Simulation summary

| compound | symmetry | system | observed | theory | result |
|---|---|---|---|---|---|
| AsITe | P21/m, monoclinic | - | - | HISS+SOC | calculated lowest direct bandgap 1.354 eV |
| Ce2N2Se | P-3m1, trigonal | - | - | r2SCAN meta-GGA | calculated lowest direct bandgap 1.145 eV |
| CaMgP2Sr | - | (110) slab, about 8 Å thick (on the ordered crystal's own axes), with Hg for the outermost Ca | - | HISS | calculated lowest direct bandgap 1.730 eV |
| CdInPS | R3m, rhombohedral | (11-20)-oriented surface, 4.1 Å film | - | GGA-PBEsol | calculated lowest direct bandgap 1.994 eV |
| KNaPdSe2 | Cmc21, orthorhombic | - | - | WC | calculated lowest direct bandgap 1.291 eV |
| distorted perovskite HfS3Sr | - | - | - | r2SCAN+D3(BJ)+SOC | calculated lowest direct bandgap 1.692 eV |
| BiO3Y | R-3, rhombohedral | - | BiO3Y (defective fluorite-type cubic, Fm-3m): smallest direct gap = 3.6 eV (film, spectroscopic ellipsometry and optical transmission) | DFT-LDA | calculated lowest direct bandgap 2.723 eV |
| Bi2O2Se | C2/c | (100) surface, 12.4 Å film | - | HSE06 hybrid DFT | calculated lowest direct bandgap 2.311 eV |
| RbNa5As2 | Immm | - | - | HSE06 hybrid DFT | calculated lowest direct bandgap 0.353 eV |
| Bi2GeSe5Sn | Cm, monoclinic | (010)-oriented surface, 5.8 Å film | - | HISS+SOC | calculated lowest direct bandgap 1.554 eV |
| ordered CdSe0.2Te0.8 | Imm2, orthorhombic | (100)-oriented surface, 9.1 Å film | bulk CdSe0.2Te0.8 (alloy, F-43m): band gap = 1.43 eV (photoluminescence) | PBEsol+D3 | calculated lowest direct bandgap 1.531 eV |
| AlH6LiRb2 | Fm-3m, cubic | (110)-oriented surface, 11.3 Å film | - | GGA-PBEsol | calculated lowest direct bandgap 2.110 eV |
| TeSe | P212121 | (001) surface, 16.8 Å film | bulk Se0.5Te0.5 (alloy, P3121): optical gap = 0.75 eV (approximate, nominal composition, optical absorption) | HSE12s | calculated lowest direct bandgap 1.016 eV |
| S2Zr | R-3m, rhombohedral | - | - | DFT-LDA | calculated lowest direct bandgap 1.406 eV |
| BaIO6Rh | P312, trigonal | (11-20)-oriented surface, 10.5 Å film | - | HSE06 hybrid DFT | calculated lowest direct bandgap 2.378 eV |
| CdPb4S5 | I4/m, tetragonal | - | - | HISS | calculated lowest direct bandgap 1.687 eV; hole effective mass m_h* harmonically averaged over directions 0.338 m0 |
| Ca2SnTe3 | Immm, orthorhombic | (100)-oriented surface, 8.9 Å film | - | DFT-LDA | calculated lowest direct bandgap 0.974 eV |
| Pd2S3 | Pmmn, orthorhombic | - | - | HISS | calculated lowest direct bandgap 1.655 eV |
| Ca2ZnO3 | Immm | (100) surface, 9.7 Å film | - | r2SCAN meta-GGA | calculated lowest direct bandgap 2.040 eV |
| ordered Sn0.5Si0.5O2 | Cmmm, orthorhombic | (010)-oriented surface, 6.4 Å film | - | HSE06@PBE | calculated lowest direct bandgap 3.499 eV |
| alpha-C3Mg2 | - | (001)-oriented surface, 9.3 Å film | - | MS-PBEl | calculated lowest direct bandgap 1.260 eV |
| In3AlN3P | P3m1 | (11-20) surface, 8.9 Å film | - | HSE12 | calculated lowest direct bandgap 1.022 eV |
| BiISe | P21/m, monoclinic | 2D slab, 2 layers | BiISe (Pnma): smallest direct gap = 1.39 eV (film, room-temperature photoluminescence peak) | PBEsol+D3(BJ) | calculated lowest direct bandgap 1.725 eV |
| MgCdSe2 | R-3m | - | - | LAK | calculated lowest direct bandgap 1.606 eV |
| PdSe4Sn | C2/m, monoclinic | 2D slab, 1 layer | - | HISS | calculated lowest direct bandgap 1.484 eV |
| Au2F8Sn | P-1, triclinic | 2D slab, 1 layer | - | HSE06+D3(BJ) | calculated lowest direct bandgap 3.414 eV; hole effective mass m_h* harmonically averaged over directions 5.641 m0 |
| KLiZnO2 | C2/m | - | - | r2SCAN meta-GGA | calculated lowest direct bandgap 2.867 eV |
| KNa2VSe4 | I-42m | (100) surface, 3.7 Å film | - | HSE06 hybrid DFT | calculated lowest direct bandgap 2.297 eV |
| CdCu2SSe3Si | Cm, monoclinic | (010)-oriented surface, 4.0 Å film | - | N12-SX | calculated lowest direct bandgap 3.013 eV |
| B5P2AsSb2 | R3m | (11-20) surface, 6.9 Å film | - | r2SCAN meta-GGA | calculated lowest direct bandgap 0.791 eV |
| InNa5S4 | P21/m, monoclinic | (100)-oriented surface, 13.4 Å film | - | HISS | calculated lowest direct bandgap 3.311 eV |
| ordered Mg0.2Cd0.8O | I-4, tetragonal | (100)-oriented surface, 15.7 Å film | - | HSE06 hybrid DFT | calculated lowest direct bandgap 0.870 eV |